## Ag2AlInTe4 [I-4]
r2SCAN+rVV10 results
m$_{e}$*: 0.10 m0

## CsCl-type AlCo, -2% axial strain in the [001] direction
optB86b-vdW results
bulk resistivity × MFP, c direction: 18.79 10⁻¹⁶ Ω m²
total energy per atom referenced to zero strain: 3.725 meV atom⁻¹
uniaxial stress (+ tensile, − compressive): -5.248 GPa

## Nb [Im-3m]
DFT (PBEsol) results
average volume per atom: 17.5 Å³/atom
measured: volume = 18.07 Å³/atom (diffraction)

## L12 Al$_{3}$Sc, at a pressure of 5 GPa
DFT (PBEsol) results
remark: without LO-TO splitting
highest phonon wavenumber at q = 0 (without LO–TO splitting): 364 1/cm

## Zn$_{2}$SrSb$_{2}$ [P$\bar{3}$m1], (0001) biaxial strain, ε$_{∥}$ = +4.5%, ε$_{⊥}$ = 0
DFT (r2SCAN) results
mean nearest-neighbour distance: 2.929 Å
d$_{min}$(Sr–first shell): 3.448 Å
longest Sr–X distance (X = first-shell neighbor): 3.448 Å

## hexagonal close-packed Re, biaxially strained by +1.2% in the (0001) plane
DFT (r2SCAN) results
average volume per atom: 14.9 Å³/atom
measured: unstrained Re (P63/mmc): volume = 14.71 Å³/atom (diffraction)

## CdTe, biaxially strained by +0.5% in the (001) plane
HSE06@PBE results
theoretical band-gap energy: 1.41 eV
measured: unstrained CdTe (F-43m): band gap = 1.44 eV

## MoW$_{2}$Ta [F$\bar{4}$3m]
PET-OMAD-S (machine-learned potential) results
remark: without LO-TO splitting
highest phonon wavenumber at q = 0 (without LO–TO splitting): 222 1/cm

## ScAuGe [P63mc], at 2.5 GPa
DFT (r2SCAN) results
average volume per atom: 18.3 Å³/atom
measured: ScAuGe (P63mc) at ambient pressure: volume = 18.34 Å³/atom (diffraction)

## PbBiAu$_{4}$ [F$\bar{4}$3m]
DFT (PBE) results
theoretical band-gap energy: 0.00 eV

## NiSi2 [Fm-3m]
PET-OMat-S (machine-learned potential) results
average volume per atom: 13.3 Å³/atom
measured: volume = 13.17 Å³/atom (diffraction)

## AlB2-type NbB$_{2}$ [P6/mmm], -1% axial strain in the [11$\bar{2}$0] direction
DFT (r2SCAN) results
lowest zone-center optical phonon frequency (negative if imaginary): 418.1 1/cm
λ: 0.796
electron mean free path at 300 K: 6.710 nm
measured: unstrained NbB2 (P6/mmm): electron–phonon coupling constant = 0.36 (polycrystal, by McMillan's formula, McMillan formula from calorimetric Tc and Debye temperature)